Computed values

OFR2 predicts that Hf<sub>6</sub>NO [P-3, No. 147] has a DOS within ~0.4 eV of E<sub>F</sub> of 0.523 states/eV per atom.
r²SCAN+D3(BJ) gives TiV<sub>3</sub>In<sub>2</sub>B<sub>2</sub> [P3m1, No. 156] a volume per atom of 14 Å3/atom.
PBEsol predicts that TiFe<sub>3</sub>Al<sub>2</sub> [P4/mmm, No. 123] has a cell length a of 2.881 Å, a lattice parameter c of 8.548 Å, a density of 6.303 g/cm³, an average distance from each atom to its closest neighbor of 2.481 Å, a minimum distance from Ti to its nearest neighbors of 2.493 Å and a maximum first-shell Ti–neighbour separation r<sub>max</sub> of 2.493 Å.
PBEsol predicts that ordered Fe<sub>3</sub>Al<sub>2.5</sub>Ga<sub>1.5</sub> [Pm, No. 6] has a volume per atom of 13 Å3/atom.
WC gives MgTlO<sub>6</sub>Br [P312, No. 149] an E<sub>f</sub> of -0.5 eV atom⁻¹.
HSE06 gives BaSr<sub>3</sub>SeTe<sub>3</sub> [Amm2, No. 38] a volume per atom of 37 Å3/atom.
HSE12s gives YNbSe<sub>4</sub> [I4<sub>1</sub>/a, No. 88] a calculated smallest valence-to-conduction band gap at the same k-point of 1.113 eV.
LDA gives ordered In<sub>0.5</sub>Ga<sub>0.5</sub>Cl<sub>3</sub> [C2, No. 5] a volume per atom of 23 Å3/atom.
HISS gives MnIrPt<sub>6</sub> [I4/mmm, No. 139] ((001) biaxial strain, ε<sub>∥</sub> = +2.4%, ε<sub>⊥</sub> = 0) a DOS within ~0.4 eV of E<sub>F</sub> of 0.499 states/eV per atom, a DOS spin polarization near E<sub>F</sub> of -3.27 % and a largest local spin magnetic moment μ<sub>spin</sub> of 4.622 μ_B.
r²SCAN+D3(BJ) gives Hf<sub>2</sub>VSe<sub>4</sub>Te<sub>2</sub> [C2/m, No. 12] a density of 7.157 g/cm³, an average distance from each atom to its closest neighbor of 2.627 Å, a cell length a of 14.68 Å, a b-axis lattice constant of 3.671 Å, a lattice parameter c of 8.885 Å and a β angle of the conventional unit cell of 108.4 °.
r2SCAN predicts that Mn<sub>3</sub>Co<sub>4</sub>Pb [P4/mmm, No. 123] has an E<sub>f</sub> of 0.1 eV atom⁻¹.
LDA gives TiPdPb [F-43m, No. 216] an E<sub>f</sub> of -0.4 eV atom⁻¹.
SevenNet-l3i5 (machine-learned potential) predicts that Sr<sub>2</sub>ScPt<sub>4</sub>Ga<sub>3</sub> [P-4m2, No. 115] has an E<sub>f</sub> of -0.9 eV atom⁻¹.
r2SCAN gives Mo2CrRuN4 [P3m1] a volume per atom of 10 Å3/atom.
PBEsol gives Nb<sub>2</sub>VCr [P4/mmm, No. 123] (cell parameters taken from Nb<sub>2</sub>VMo) a DOS within ~0.2 eV of E<sub>F</sub> of 1.499 states/eV per atom and a ⟨v<sub>F</sub>⟩ of 3.779 10⁵ m/s.
LDA gives Cd<sub>4</sub>Sn<sub>4</sub>Se<sub>7</sub>Te [Pmm2, No. 25] (remark: doubtful: it includes the strain energy of another functional's geometry) an E<sub>f</sub> of -0.3 eV atom⁻¹.
r²SCAN+D3(BJ) gives C<sub>16</sub>H<sub>4</sub>Br<sub>4</sub>N<sub>4</sub> [P-1, No. 2] (+2.4% equibiaxial strain in (100)) a volume per atom of 14 Å3/atom.
evGW0@r²SCAN gives Ba<sub>2</sub>LaBiO<sub>6</sub> [C2/m, No. 12] a calculated band gap of 3.9 eV. In experiments on it, the band gap is 1.6 eV (optical absorption).
SCAN gives a sheet of ScAlCl6 (+3% biaxial strain in its plane) a CBM depth below vacuum of 4.3 eV.
PBEsol+SOC predicts that Mn<sub>3</sub>Ge [Pm-3m, No. 221] has a magnetic moment of 1.3 μB per atom. In the lab, Mn3Ge (D0_22, I4/mmm) shows a saturation moment per atom of 0.23 μB (298 K, composition Mn3.4Ge).
BLYP predicts that MgScAlHfO6 [R3] has a harmonic average of the effective mass of holes over crystal directions of 1.506 m_0.
rev-vdW-DF2 predicts that W<sub>2</sub>ReSSe<sub>5</sub> [Cm, No. 8] has a DOS within ~0.2 eV of E<sub>F</sub> of 0.405 states/eV per atom.
r2SCAN gives Na<sub>2</sub>Ta<sub>2</sub>Se<sub>3</sub>S [P3m1, No. 156] a lowest optical-branch frequency at the BZ center (negative for an imaginary mode) of 37.49 1/cm.
GLLB-SC gives C<sub>2</sub>H<sub>6</sub>N<sub>10</sub>O<sub>2</sub> [P-1, No. 2] (P = 4.5 GPa) (remark: doubtful) a harmonic average of the effective mass of holes over crystal directions of 2.743 m_0.
PBEsol+DMFT gives Hf2VSe3Te3 [P3m1] a maximum PM-phase persistent d-shell moment of 1.502 μ_B, a largest instantaneous d-shell magnetic moment of 2.253 μ_B and a quasiparticle mass renormalization of 2.495.
PET-OMat-S (machine-learned potential) gives L10 FeNi<sub>2</sub>Ga [I4/mmm, No. 139] an isotropic shear modulus μ (Hill approximation) of 57.55 GPa, an isotropic Young's modulus in the Voigt–Reuss–Hill (VRH) scheme of 154.4 GPa, a C<sub>11</sub> of 209.2 GPa, a C<sub>12</sub> of 123.4 GPa, a C<sub>13</sub> of 149.3 GPa and a C<sub>33</sub> of 205.9 GPa.
PET-OMAD-S+D3(BJ) (machine-learned potential) predicts that Zn<sub>4</sub>SbP<sub>3</sub>I<sub>4</sub> [Cm, No. 8] has a volume per atom of 26 Å3/atom.
evGW@r²SCAN gives C<sub>14</sub>H<sub>8</sub>Se<sub>2</sub> [P2<sub>1</sub>/c, No. 14] ((100) biaxial strain, ε<sub>∥</sub> = +2%, ε<sub>⊥</sub> = 0) a calculated band gap of 4.7 eV.
r2SCAN gives NaC<sub>9</sub>H<sub>7</sub>O<sub>7</sub> [P-1, No. 2] (uniaxial [001] strain of -1%) a lowest optical-branch frequency at the BZ center (negative for an imaginary mode) of 55.78 1/cm, a relative permittivity ε<sub>r</sub> (electronic contribution, averaged over directions) of 2.615 and a directionally averaged long-wavelength refractive index of 1.617.
r2SCAN gives Ti6AgSe8 [R-3] a density of 5.164 g/cm³, an average distance from each atom to its closest neighbor of 2.523 Å, a cell length a of 10.10 Å, a lattice parameter c of 11.22 Å and an average distance from the Ti site to its 9 nearest neighbors of 2.798 Å.
PET-OMat-S (machine-learned potential) gives La<sub>2</sub>V<sub>2</sub>C<sub>3</sub> [C2/m, No. 12] a volume per atom of 16 Å3/atom.
r2SCAN gives Ga<sub>2</sub>Al<sub>4</sub>P<sub>5</sub>As [P3m1, No. 156] an E<sub>f</sub> of -0.6 eV atom⁻¹.